First-principles data

Compound; Space group; System; Theory; Volume [Å³ per atom]; lab value
NbIrGa5; P4/mmm, no. 123; under an applied pressure of 5 GPa; DFT-r2SCAN; 15.8; -
Sc3Ga2N5; I-4m2; -; DFT-HSE06; 13.2; -
Fe3AlSiGe; P4mm; -; PET-OMat-S (machine-learned potential); 11.4; -
CaZnAs; C2/m, no. 12; -; DFT-r2SCAN; 22.7; -
MnB4 (manganese tetraboride); Pnnm, no. 58; -1.5% [001] uniaxial strain; DFT-PBEsol; 7.0; unstrained MnB4 (C2/m): volume 7.33 Å³/atom (diffraction)
NaH6PO6; P2_12_12_1, no. 19; -; DFT-PBEsol; 9.5; volume 9.77 Å³/atom (diffraction)
BeCu2GeTe4; I-4, no. 82; -; DFT (LDA); 24.2; -
ZnMoO4 (zinc molybdenum oxide); I4_1/a, no. 88; -; DFT-PBEsol; 11.0; ZnMoO4 (P-1): volume 14.27 Å³/atom (diffraction)
ordered Si1.5Ge0.5C; Cm, no. 8; (001)-plane biaxial strain: -1.5%; DFT (LDA); 12.6; -
CdZn4S2Se3; R3m; +1.2% biaxial strain in the (0001) plane; DFT-HSE06; 23.3; -
PtSeO4; Cmcm, no. 63; -; CHGNet 0.3.0 (machine-learned potential); 12.6; -
TiCuPt3Al; Amm2, no. 38; -; SOGGA; 14.3; -
Ti3Mo2C2N3; R3m; at 12 GPa; DFT-r2SCAN; 9.6; -
Li2LaYS4; I-4m2, no. 119; -; MACE-MPA-0 (machine-learned potential); 22.2; -
Nb5W; Cmmm, no. 65; -; TM; 17.4; -
ordered GaP0.6As0.4; C2, no. 5; -; CHGNet 0.3.0 (machine-learned potential); 21.9; -